matlockite-type SrFCl (space group P4/nmm) by PBE+D4 => mean electronic relative permittivity 2.866, long-wavelength refractive index (mean over directions) 1.693, birefringence (extraordinary less ordinary index) -0.018 [experimental value: electronic permittivity 2.645 (along c), refractive index 1.651 (tetragonal, at 589 nm, in the basal plane)]
zincblende aluminium arsenide (space group F-43m), pressurized to 1 GPa by DFT (PBEsol) => mean electronic relative permittivity 9.489 [experimental value: AlAs (F-43m) at ambient pressure: electronic permittivity 8.16]
cubic cadmium monosulfide (space group F-43m) by PBE+D3(BJ) (remark: doubtful) => mean electronic relative permittivity 6.264, long-wavelength refractive index (mean over directions) 2.503 [experimental value: electronic permittivity 5.27 (zincblende), refractive index 2.5 (hawleyite, at 589 nm)]
rhombohedral Cs2O (dicesium oxide) (space group R-3m), (0001) plane strained biaxially by -1% by DFT (PBE) (remark: doubtful) => mean electronic relative permittivity 4.650
tetragonal AlBN2 (space group P-4m2) by DFT (PBE) => mean electronic relative permittivity 4.762, long-wavelength refractive index (mean over directions) 2.182, birefringence (extraordinary less ordinary index) 0.007
monoclinic Cu2InAlO4 (space group P2/m) by DFT (PBEsol) (remark: doubtful) => mean electronic relative permittivity 5.495, long-wavelength refractive index (mean over directions) 2.344
trigonal Y2InN3 (space group P-3m1) by DFT (PBEsol) => mean electronic relative permittivity 9.269, long-wavelength refractive index (mean over directions) 3.045, birefringence (extraordinary less ordinary index) -0.064
rocksalt lead monotelluride (space group Fm-3m), +1% strain applied along the [001] axis by DFT (PBE) (remark: doubtful) => mean electronic relative permittivity 26.61, long-wavelength refractive index (mean over directions) 5.159 [experimental value: unstrained PbTe (Fm-3m): electronic permittivity 32.8, refractive index 5.5 (at 10600 nm, 298 K)]